With r2SCAN+D3(BJ)-ATM, we obtain for Zr2C in P-3m1 a volume of 17.3 Å³/atom.
With EAM (force field), we obtain for FeCo3Pd in Imm2 a volume of 12.1 Å³/atom.
Calculations on TiRu4Ge3 in I4/mmm with HSE06 yield a volume of 13.5 Å³/atom.
With PET-MAD-S 1.6 (machine-learned potential), we obtain for BaAg2SiO3Se in Cmm2 (-1% (100) biaxial strain) a volume of 17.6 Å³/atom.
Calculations on InCuAl2O4 in P-6m2 with LDA yield a volume of 10.5 Å³/atom.
Calculations on Ag5Cu4 in I4/mmm with r²SCAN yield a volume of 14.7 Å³/atom.
With HSE06, we obtain for ε-Ti2N in P4_2/mnm a volume of 12.1 Å³/atom. Experimentally, it has a volume of 12.37 Å³/atom (diffraction).
With PBEsol, we obtain for Sc3Al3WO12 in R3 a volume of 10.4 Å³/atom.
Calculations on TaSiP in P4/nmm with PBEsol yield a volume of 14.8 Å³/atom.
Calculations on V6MoFe in P4/mmm (+2.4% (001) biaxial strain) with PBEsol yield a volume of 13.1 Å³/atom.
With r²SCAN, we obtain for Ac2S2Te in P-3m1 a volume of 33.6 Å³/atom.
With r²SCAN, we obtain for wurtzite ZnSe in P6_3mc (+3% [11-20] uniaxial strain) a volume of 23.0 Å³/atom. In experiments on unstrained ZnSe (P63mc), the volume is 22.39 Å³/atom (diffraction).
With optPBE-vdW, we obtain for Sr4CaZn in P4/mmm (-3.6% biaxial strain in the (001) plane) a volume of 41.5 Å³/atom.
Calculations on ZrPt3 in I4/mmm with SevenNet-0 (machine-learned potential) yield a volume of 16.8 Å³/atom. In the lab, ZrPt3 (Pm-3m) shows a volume of 15.88 Å³/atom (diffraction).
With MACE-MPA-0+D3(BJ) (machine-learned potential), we obtain for KCrTeO6 in P312 (under 5 GPa pressure) a volume of 13.9 Å³/atom.
Calculations on Ni3Sn in P6_3/mmc with PET-MAD-S 1.6 (machine-learned potential) yield a volume of 12.5 Å³/atom. Measurements on it find a volume of 12.89 Å³/atom (diffraction).